Computed values

LiTaO₃ (space group #63), N at the O position (N_{O}) (next to 2 Li and 1 Ta), substituted fraction x = 1/18
functional: LDA
net spin moment of the cell: 1 μB
largest spin moment on one atom: 0.740 μB

ordered InTe₀.₅Se₀.₅, nanosheet
functional: HSE12s
remark: doubtful
ionization potential: 6.23 eV

Pb₅SnTe₆ (space group #10), S at the Te position (S_{Te}) (site 2 of 4), substituted fraction x = 1/12
functional: r2SCAN+rVV10
remark: doubtful: it includes the strain energy of another functional's geometry
substitution energy: -0.20 eV

ordered Ba₀.₅Ca₀.₅(100) surface (space group #129), t_film = 7.0 Å
functional: HSE12s
computed band gap: 0.00 eV

C14 ZrV₂
functional: SevenNet-l3i5 (machine-learned potential)
volume: 16.7 Å³/atom
experimental value: ZrV2 (Fd-3m): volume 17.23 Å³/atom (diffraction)

Pb₂Sn₂SeTe₃ (space group #12)
functional: r2SCAN+rVV10
computed band gap: 0.41 eV

MnPt₂Se₆ (space group #12), nanosheet, 1-layer-thick film
functional: r2SCAN+rVV10
electron affinity: 4.87 eV

ordered GaP₀.₈₇₅As₀.₁₂₅ (space group #8), neutral Ga vacancy (V_{Ga}) (site 3 of 8), 32-atom supercell, elemental reference states
functional: r2SCAN
formation energy: 4.73 eV